tetragonal magnesium cadmium zinc oxide Mg2CdZnO4 [P-4m2, tetragonal] by SevenNet-0 (machine-learned potential) → softest optical mode frequency at q = 0 (negative if unstable) 79.00 cm^-1
Li2O [Fm-3m], +0.8% biaxial strain in the (110) plane by r2SCAN+D3(BJ)-ATM → softest optical mode frequency at q = 0 (negative if unstable) 454.0 cm^-1, relative permittivity εr (electronic contribution, averaged over directions) 2.735, n_avg (long-wavelength limit, mean over directions) 1.654 [lab value: unstrained Li2O (Fm-3m): electronic permittivity = 2.68 (infrared reflectivity); unstrained Li2O (cubic, Fm-3m): refractive index = 1.644 (at 589 nm, 298 K)]
InGa2AlP4 [R3m] by PBEsol → softest optical mode frequency at q = 0 (negative if unstable) 53.14 cm^-1, directionally averaged lattice thermal conductivity κL at room temperature 30.01 W/m·K, phonon thermal conductivity perpendicular to the c-axis at room temperature 35.57 W/m·K, mean κ_lat of the monoisotopic crystal at room temperature 30.71 W/m·K
monoclinic In3AlSb2As2 [C2, monoclinic] by PBEsol → softest optical mode frequency at q = 0 (negative if unstable) 45.83 cm^-1
tetragonal TiPtNiZn intermetallic [I-4m2, tetragonal], uniaxially strained by -2.25% along [100], zero transverse strain by r2SCAN → softest optical mode frequency at q = 0 (negative if unstable) 147.4 cm^-1
tetragonal CdGa2O4 (cadmium gallium oxide) [P-42m, tetragonal] by LDA → softest optical mode frequency at q = 0 (negative if unstable) 84.42 cm^-1
rhombohedral SrB2PtO6 [R-3, rhombohedral], P = 2 GPa by r2SCAN → softest optical mode frequency at q = 0 (negative if unstable) 123.7 cm^-1, relative permittivity εr (electronic contribution, averaged over directions) 4.098, n_avg (long-wavelength limit, mean over directions) 2.024, refractive index difference ne − no -0.351
hexagonal CrPt5 intermetallic [P-62m, hexagonal] by PBEsol (remark: not the ground state) → softest optical mode frequency at q = 0 (negative if unstable) 68.68 cm^-1